First-principles data

Cs2Zn3N2S (P6/mmm) by LDA -> calculated band gap 0.58 eV
CaMn2Sb2 (P-3m1, #164), -0.8% biaxial strain in the (0001) plane by r2SCAN -> calculated band gap 0.37 eV
double perovskite Cs2NaBiI6, +1.5% biaxial strain in the (111) plane, other dimensions held by HSE06@PBE -> calculated band gap 2.95 eV
HfSnSeS3, sheet, +1.6% uniaxial strain in its plane, at right angles to a shortest lattice vector by HSE06 -> calculated band gap 0.91 eV
NbO2Br (P4/mmm, #123) by PBE -> calculated band gap 0.84 eV
Ge7Si5 (C2, #5) by HSEsol -> calculated band gap 1.01 eV
SnS2, sheet by PBEsol -> calculated band gap 1.53 eV
CdI2-type HfSe2 by LDA (remark: doubtful: the gap is so narrow that the bands may be crossed or inverted) -> calculated band gap 0.04 eV [measured: band gap 1.0 eV (295 K, scanning tunnelling spectroscopy)]
GaN, +2% uniaxial strain along [1-100], other dimensions held by WC -> calculated band gap 1.65 eV [measured: unstrained GaN (P63mc): band gap 3.36 eV (bulk)]
HgZnS2 (P3m1), +0.5% biaxial strain in the (10-10) plane by HSE06@PBE -> calculated band gap 1.41 eV
WZ GaAs by GW (G₀W₀@PBEsol) -> calculated band gap 1.15 eV [measured: GaAs (F-43m): band gap 1.4 eV (300 K)]
BN, two-dimensional crystal, -1.2% uniaxial strain along a shortest lattice vector by LDA -> calculated band gap 4.65 eV
SnSi2 (Cm, #8) by HSE06@PBE -> calculated band gap 0.78 eV
Janus SnSSe (P3m1, #156) by rSCAN -> calculated band gap 1.01 eV [measured: SnSSe (alloy, P-3m1): band gap 1.59 eV (nanostructure, diffuse reflectance)]
InGa3O6 (R-3, #148), R-3 order with 12% unlike pairs by HSE06@PBE -> calculated band gap 3.40 eV [measured: (In0.25Ga0.75)2O3 (alloy): band gap 4.55 eV (PLD film)]
Si (C2/m, #12) by PBE0 -> calculated band gap 1.52 eV [measured: Si (phase not stated): band gap 1.12 eV (indirect, intrinsic)]
Ca2ScNbO6 (P4/mmm, #123) by r2SCAN -> calculated band gap 1.77 eV
In3GaTe4, two-dimensional crystal by PBEsol+D3 -> calculated band gap 1.18 eV
FeCoB (Fmmm, #69) by LDA -> calculated band gap 0.00 eV
Zn3GeO4 (R3m, #160), +1.5% biaxial strain in the (0001) plane, other dimensions held by vdW-DF2 -> calculated band gap 0.00 eV
Pt6PbSi2 (P-6), on the lattice of Pt6GeSi2 by PBE -> calculated band gap 0.00 eV
YAlO3 (R-3c, #167) by LDA -> calculated band gap 5.13 eV
Sb2S3 (R-3m, #166), -0.5% biaxial strain in the (0001) plane by PBE+D3(BJ) -> calculated band gap 0.23 eV [measured: unstrained Sb2S3 (Pnma): band gap 1.78 eV (direct)]
Pb3SnNb2O9 (P4/mmm) by HSE06 -> calculated band gap 0.00 eV
zinc-blende SiGe (F-43m) by B3LYP -> calculated band gap 1.76 eV [measured: Si0.5Ge0.5 (alloy, amorphous): optical gap 1.45 eV (film, hydrogenated a-Si,Ge:H, about 50 at.% Ge, glow discharge, Tauc plot)]
Ta6AgAl (Pm-3, #200), +0.75% biaxial strain in the (001) plane by LDA -> calculated band gap 0.00 eV
LaYAl2O6 (P4/mmm) by PBE -> calculated band gap 3.14 eV
TaW3Si3Ge (Pmm2, #25), -1.6% biaxial strain in the (100) plane by LDA -> calculated band gap 0.00 eV
RuPt2NiSi4 (Pm) by PBEsol -> calculated band gap 0.00 eV
MgZnO2 (P3m1, #156), -2.4% biaxial strain in the (0001) plane by HSE06@PBE -> calculated band gap 3.11 eV [measured: Mg0.5Zn0.5O (alloy): band gap 4.5 eV (film)]
SnPbSi (P3m1), on the lattice of SnGeSi by PBE -> calculated band gap 0.00 eV
LiLaTa2O7 (I-4m2) by PBEsol -> calculated band gap 2.25 eV